| compound | space group | system | method | remark | result | measured |
|---|---|---|---|---|---|---|
| Er6CrCoGa | Immm | - | GGA-PBE | 4f levels left out | calculated band gap on the k-point mesh, which may exceed the true gap (0 if below 0.1 eV) 0.00 eV | - |
| Ca2CoPdZn | Imm2 | - | GGA-PBEsol | - | electronic DOS in a window of about ±0.2 eV centered on the Fermi energy 0.678 states/eV per atom; spin polarization P close to the Fermi level -25.53 %; max. atomic spin moment ms 0.355 μB | - |
| PbSnS2 | Amm2 | in the unit cell of PbSnSe2 | HSE | - | calculated minimum direct band gap 1.544 eV | - |
| ZrTa3 | Fm-3m | in the unit cell of TiTa3 | r²SCAN | - | stiffness matrix element C44 60.30 GPa; isotropic Poisson ratio (VRH) 0.386; longitudinal sound speed in the polycrystalline material 4.349 km s⁻¹; vt (polycrystal) 1.872 km s⁻¹; Debye temperature (elastic) 241.3 K | - |
| MgGa2SiO6 | R3 | - | GGA-PBEsol | - | conduction-band effective mass 0.32 m_0 | - |
| Hg7STe6 | I-4m2 | - | r²SCAN | - | formation enthalpy -0.18 eV atom⁻¹ | - |
| V5Ga4 | I4/mmm | +1.5% biaxial strain parallel to (001) | r²SCAN | - | out-of-plane strain normal to (001) -1.729 % | - |
| Bi2RuFeO6 | P4/mmm | - | HSE | - | total magnetic moment per atom 0.62 μB/atom | - |
| IrNi3Ag4 | R3m | - | PET-OMat-S (machine-learned potential) | - | isotropic shear modulus μ (Hill approximation) 49.21 GPa; Hill Young's modulus EH 132.6 GPa; stiffness matrix element C11 245.2 GPa; stiffness matrix element C12 119.6 GPa; stiffness matrix element C13 90.66 GPa; stiffness matrix element C33 218.1 GPa | - |
| BaOsFeO6 | P-31m | - | PET-OMat-S (machine-learned potential) | - | compression modulus 65 GPa | - |
| Co4Ni | Immm | - | r²SCAN | - | electronic DOS in a window of about ±0.2 eV centered on the Fermi energy 0.875 states/eV per atom; spin polarization P close to the Fermi level -69.74 %; max. atomic spin moment ms 1.918 μB | - |
| CoPtNi2Si4 | I4mm | - | GGA-PBEsol | - | electronic DOS in a window of about ±0.2 eV centered on the Fermi energy 0.336 states/eV per atom; isotropic shear modulus μ (Hill approximation) 57.62 GPa; Hill Young's modulus EH 156.1 GPa; stiffness matrix element C11 257.7 GPa; stiffness matrix element C12 176.8 GPa; stiffness matrix element C13 130.5 GPa | - |
| CoNi3Mn2 | P3m1 | - | MACE-MPA-0 (machine-learned potential) | - | stiffness matrix element C44 72.48 GPa; isotropic Poisson ratio (VRH) 0.294; longitudinal sound speed in the polycrystalline material 5.752 km s⁻¹; vt (polycrystal) 3.107 km s⁻¹; Debye temperature (elastic) 462.4 K | - |
| TiCu4Al3 | P4/mmm | - | GGA-PBEsol | - | volume 13.2 A^3/atom | - |
| Fe7SnAl4 | P-3m1 | - | HSE | - | electronic DOS in a window of about ±0.4 eV centered on the Fermi energy 0.276 states/eV per atom; spin polarization P close to the Fermi level -36.61 %; max. atomic spin moment ms 3.020 μB | - |
| Pt2FePd | Imm2 | - | HSE | - | calculated band gap 0.00 eV | - |
| NbMoSe4 | Cmm2 | - | r2SCAN+rVV10 | - | electronic DOS in a window of about ±0.2 eV centered on the Fermi energy 0.544 states/eV per atom | - |
| CdZn4S2Se3 | R3m | -2.4% biaxial strain parallel to (0001) | HSE | - | calculated band gap 2.32 eV | - |
| AuAgSn4 | P4/mmm | - | r²SCAN | - | ρ 8.466 g/cm^3; mean nearest-neighbour distance 2.911 Å; a 4.753 Å; c-axis lattice parameter 6.769 Å; minimum distance from Au to any other atom 2.908 Å | - |
| Rb2HgF6 | Fm-3m | uniaxially strained by -1.6% along [001] | GGA-PBEsol | - | volume 18.1 A^3/atom | - |
| Pd8Te | I4/mmm | - | GGA-PBEsol | - | electronic DOS in a window of about ±0.2 eV centered on the Fermi energy 1.045 states/eV per atom | - |
| PtCuO2 | R-3m | - | SevenNet-0 (machine-learned potential) | - | isotropic shear modulus μ (Hill approximation) 52.51 GPa; Hill Young's modulus EH 141.3 GPa; stiffness matrix element C11 165.5 GPa; stiffness matrix element C12 113.2 GPa; stiffness matrix element C13 86.96 GPa; stiffness matrix element C33 635.1 GPa | - |
| Ca8Co | Fm-3m | uniaxially strained by +1.5% along [110] | r²SCAN | doubtful | electronic DOS in a window of about ±0.2 eV centered on the Fermi energy 0.757 states/eV per atom | - |
| KZrS2 | R-3m | - | OFR2 | - | electronic DOS in a window of about ±0.2 eV centered on the Fermi energy 0.443 states/eV per atom; Fermi velocity averaged over the Fermi surface 4.729 10⁵ m/s | - |
| Pt2GaS3 | Cm | in the unit cell of Ni2GaS3 | GGA-PBEsol | - | calculated band gap 0.00 eV | - |
| BaTiSe3 | P3m1 | - | GGA-PBEsol | without LO-TO splitting | highest Γ-point phonon frequency 295 cm⁻¹ | - |
| Sr2CdPBi | Cmc21 | on the lattice of Ca2CdPBi | GGA-PBEsol | - | mean nearest-neighbour distance 2.836 Å; avg. 1NN shell distance (Sr site) 3.256 Å | - |
| Hf3SnC4 | Pm | in the unit cell of Ge3SnC4 | LAK | - | electronic DOS in a window of about ±0.2 eV centered on the Fermi energy 0.472 states/eV per atom | - |
| Rh2CoSi | I4/mmm | - | HSE | - | total magnetic moment per atom 0.58 μB/atom | - |
| Sc2CF2 | R-3m | +2.25% shear strain between [11-20] and [0001] | r2SCAN+D3(BJ) | doubtful | conduction-band effective mass 0.68 m_0 | - |
| Ga2Al4N3As3 | Cm | uniaxially strained by +1% along [010] | mBEEF | - | electronic DOS in a window of about ±0.4 eV centered on the Fermi energy 0.064 states/eV per atom | - |
| NiAs-type titanium monosulphide | - | - | MS-PBEl | - | volume 14.9 A^3/atom | volume = 15.18 Å³/atom (diffraction) |